[GGA-PBEsol] half-Heusler titanium cobalt antimonide, -2% (111) biaxial strain (remark: without LO-TO splitting): maximum zone-center phonon frequency (no LO-TO splitting) = 280 cm^-1; vs expt.: unstrained TiCoSb (half-Heusler, F-43m): highest zone-centre phonon = 264 cm⁻¹ (300 K, Raman spectroscopy)
[r²SCAN] BaSnSO₆ [F-43m] (remark: without LO-TO splitting): maximum zone-center phonon frequency (no LO-TO splitting) = 768 cm^-1
[GGA-PBEsol] fluorite-type CoSi2 [Fm-3m] (remark: without LO-TO splitting): maximum zone-center phonon frequency (no LO-TO splitting) = 345 cm^-1
[GGA-PBEsol] ordered ScIn₀.₅Ga₀.₅O₃ [R3], +3% strain applied along the [1-100] axis (remark: without LO-TO splitting): maximum zone-center phonon frequency (no LO-TO splitting) = 624 cm^-1
[PET-OMAD-S (machine-learned potential)] layered hexagonal aluminum nitride, at 10 GPa (remark: without LO-TO splitting): maximum zone-center phonon frequency (no LO-TO splitting) = 731 cm^-1; vs expt.: AlN (F-43m): highest zone-centre phonon = 646 cm⁻¹ (film, infrared spectroscopic ellipsometry)
[GGA-PBEsol] Ni2In-type rubidium sulfide (remark: without LO-TO splitting): maximum zone-center phonon frequency (no LO-TO splitting) = 173 cm^-1
[PET-MAD-S 1.6 (machine-learned potential)] ordered In₀.₅Ga₀.₂₅Al₀.₂₅Sb [P3m1], +2.4% (0001) biaxial strain (remark: without LO-TO splitting): maximum zone-center phonon frequency (no LO-TO splitting) = 310 cm^-1
[GGA-PBEsol] ordered Ge₀.₅Si₀.₅O₂ [Pmn2₁], +3% shear, axes [001] and [100] (remark: without LO-TO splitting): maximum zone-center phonon frequency (no LO-TO splitting) = 896 cm^-1
[PET-OMAD-S (machine-learned potential)] Hg4BeSeTe4 [R3m] (remark: without LO-TO splitting): maximum zone-center phonon frequency (no LO-TO splitting) = 461 cm^-1
[PET-OMat-S (machine-learned potential)] TaMo3CN [Cm] (remark: without LO-TO splitting): maximum zone-center phonon frequency (no LO-TO splitting) = 644 cm^-1
[GGA-PBEsol] delta′-NbN [P63/mmc], +1% uniaxial strain along [0001] (remark: without LO-TO splitting): maximum zone-center phonon frequency (no LO-TO splitting) = 652 cm^-1
[SevenNet-0 (machine-learned potential)] NbZr2SiO8 [I-4] (remark: without LO-TO splitting): maximum zone-center phonon frequency (no LO-TO splitting) = 771 cm^-1
[GGA-PBEsol] Cd₃Se₂Te [P3m1], +1% (0001) biaxial strain (remark: without LO-TO splitting): maximum zone-center phonon frequency (no LO-TO splitting) = 186 cm^-1
[PET-OMAD-S (machine-learned potential)] cubic cesium antimonide, +0.8% (110) biaxial strain (remark: without LO-TO splitting): maximum zone-center phonon frequency (no LO-TO splitting) = 73 cm^-1
[PET-OMat-S (machine-learned potential)] ScAgHf₂O₆ [I-42m] (remark: without LO-TO splitting): maximum zone-center phonon frequency (no LO-TO splitting) = 804 cm^-1
[SevenNet-l3i5 (machine-learned potential)] ordered GeZr₀.₅Hf₀.₅O₃ [P4/mmm] (remark: without LO-TO splitting): maximum zone-center phonon frequency (no LO-TO splitting) = 794 cm^-1